Calculated properties

HSE run on Rb₂AcNpO₆ in Fm3̄m, #225 finished: calculated minimum vertical gap between the valence and conduction bands = 3.01 eV, calculated band gap with SOC = 2.44 eV, calculated lowest direct bandgap including spin-orbit interaction = 2.48 eV
GW (G0W0 from r2SCAN) run on Ta₄Co₅As₅ in I4̄, #82 finished: calculated minimum vertical gap between the valence and conduction bands = 1.46 eV, QP renormalization factor Z_VBM = 0.70, renormalisation factor Z at the conduction-band minimum = 0.76, calculated band gap with SOC = 1.40 eV, calculated lowest direct bandgap including spin-orbit interaction = 1.46 eV
HSE run on PbCoPuO₆ in P3̄1c, #163 finished: calculated minimum vertical gap between the valence and conduction bands = 2.31 eV
HSE run on spinel CdFe2O4 in Fd-3m finished: calculated minimum vertical gap between the valence and conduction bands = 3.45 eV [measured: CdFe2O4 (alloy, Fd-3m): smallest direct gap = 2.1 eV (film, 130 nm, optical absorption)]
HSE run on C13H20Br2O5 in P1 finished: calculated minimum vertical gap between the valence and conduction bands = 5.77 eV, calculated band gap with SOC = 5.72 eV
HSE run on PuZrF7 in P21 finished: calculated minimum vertical gap between the valence and conduction bands = 3.62 eV
HSE run on Rb₂AgVS₄ in Fddd, #70 finished: calculated minimum vertical gap between the valence and conduction bands = 2.48 eV, calculated band gap with SOC = 2.35 eV
HSE run on Cs₃AuSi₄ in Pmmn, #59 finished: calculated minimum vertical gap between the valence and conduction bands = 1.43 eV, calculated band gap with SOC = 1.20 eV, calculated lowest direct bandgap including spin-orbit interaction = 1.34 eV
r²SCAN run on TbPS in Pnma, #62 (remark: 4f levels left out) finished: calculated minimum vertical gap between the valence and conduction bands = 0.60 eV
HSE run on NaAl(CN₂)₂ in Pbcn, #60 finished: calculated minimum vertical gap between the valence and conduction bands = 4.95 eV, calculated band gap with SOC = 4.95 eV
HSE run on rubidium dimolybdate in Ama2, #40 finished: calculated minimum vertical gap between the valence and conduction bands = 4.87 eV, calculated band gap with SOC = 4.82 eV
HSE run on AgCuF₃ in P2₁/c, #14 finished: calculated minimum vertical gap between the valence and conduction bands = 3.33 eV
HSE run on Ba₃ScSb₃ in P2₁/c, #14 finished: calculated minimum vertical gap between the valence and conduction bands = 1.64 eV, calculated band gap with SOC = 1.55 eV, calculated lowest direct bandgap including spin-orbit interaction = 1.60 eV
r2SCAN+rVV10 run on Na₃Pm₂AcSe₆ in C2/m, #12 (remark: 4f levels left out) finished: calculated minimum vertical gap between the valence and conduction bands = 2.57 eV, calculated band gap with SOC = 2.17 eV, calculated lowest direct bandgap including spin-orbit interaction = 2.53 eV
HSE run on C10H4O9Sr2 in C2/c finished: calculated minimum vertical gap between the valence and conduction bands = 4.19 eV, calculated band gap with SOC = 4.19 eV
HSE run on layered perovskite rubidium tetrafluoromanganate(II) finished: calculated minimum vertical gap between the valence and conduction bands = 5.03 eV
HSE run on CrGeVO₆ in P4₂nm, #102 finished: calculated minimum vertical gap between the valence and conduction bands = 2.05 eV
HSE run on C₁₅H₁₉ClN₂Pd in P1̄, #2 finished: calculated minimum vertical gap between the valence and conduction bands = 3.44 eV, calculated band gap with SOC = 3.41 eV
HSE run on SrLaCuTe3 in Cmcm finished: calculated minimum vertical gap between the valence and conduction bands = 1.69 eV, calculated band gap with SOC = 1.15 eV, calculated lowest direct bandgap including spin-orbit interaction = 1.50 eV
HSE run on Rb₅UTe₅ in C2/m, #12 finished: calculated minimum vertical gap between the valence and conduction bands = 1.08 eV
HSE run on Na₂AgNdI₆ in R3, #146 (remark: 4f levels left out) finished: calculated minimum vertical gap between the valence and conduction bands = 4.09 eV, calculated band gap with SOC = 3.66 eV, calculated lowest direct bandgap including spin-orbit interaction = 3.82 eV
HSE run on AuCrGeSe3 in Cmcm finished: calculated minimum vertical gap between the valence and conduction bands = 1.09 eV, calculated band gap with SOC = 0.79 eV
HSE run on NaAg₂AlF₆ in R3̄, #148 finished: calculated minimum vertical gap between the valence and conduction bands = 4.70 eV, calculated band gap with SOC = 4.34 eV, calculated lowest direct bandgap including spin-orbit interaction = 4.51 eV
GW (G0W0 from r2SCAN) run on Sr2Ca2Sb2O in I4/mmm finished: calculated minimum vertical gap between the valence and conduction bands = 2.05 eV, QP renormalization factor Z_VBM = 0.77, renormalisation factor Z at the conduction-band minimum = 0.79, calculated band gap with SOC = 1.76 eV, calculated lowest direct bandgap including spin-orbit interaction = 1.86 eV
HSE run on BaSbF₆ in C2/m, #12 finished: calculated minimum vertical gap between the valence and conduction bands = 1.67 eV, calculated band gap with SOC = 1.67 eV
HSE run on Na₄SeO₅ in P1̄, #2 finished: calculated minimum vertical gap between the valence and conduction bands = 3.44 eV, calculated band gap with SOC = 3.39 eV
HSE run on ordered In₀.₅Al₀.₅Te in I4̄2d, #122 finished: calculated minimum vertical gap between the valence and conduction bands = 1.94 eV, calculated band gap with SOC = 1.54 eV, calculated lowest direct bandgap including spin-orbit interaction = 1.83 eV
GW (G0W0 from r2SCAN) run on monoclinic ruthenium tetraphosphide finished: calculated minimum vertical gap between the valence and conduction bands = 1.40 eV, QP renormalization factor Z_VBM = 0.77, renormalisation factor Z at the conduction-band minimum = 0.79, calculated band gap with SOC = 1.28 eV, calculated lowest direct bandgap including spin-orbit interaction = 1.40 eV [measured: band gap = 0.38 eV (r, CdP4 type, powder, 300 to 500 K, thermal gap, twice the resistivity activation energy, resistivity vs temperature)]
HSE run on CoInGaO₄ in Imma, #74 finished: calculated minimum vertical gap between the valence and conduction bands = 2.44 eV
HSE run on copper(II) tantalate in Immm, #71 finished: calculated minimum vertical gap between the valence and conduction bands = 3.58 eV, calculated band gap with SOC = 3.35 eV [measured: CuTa2O6 (phase not stated): band gap = 2.4 eV (approximate)]
HSE run on YPaN₂Te in I4mm, #107 finished: calculated minimum vertical gap between the valence and conduction bands = 2.19 eV, calculated band gap with SOC = 1.57 eV, calculated lowest direct bandgap including spin-orbit interaction = 1.88 eV
r2SCAN+rVV10 run on C₁₂H₂₄Br₂CaN₆O₇ in C2, #5 finished: calculated minimum vertical gap between the valence and conduction bands = 4.95 eV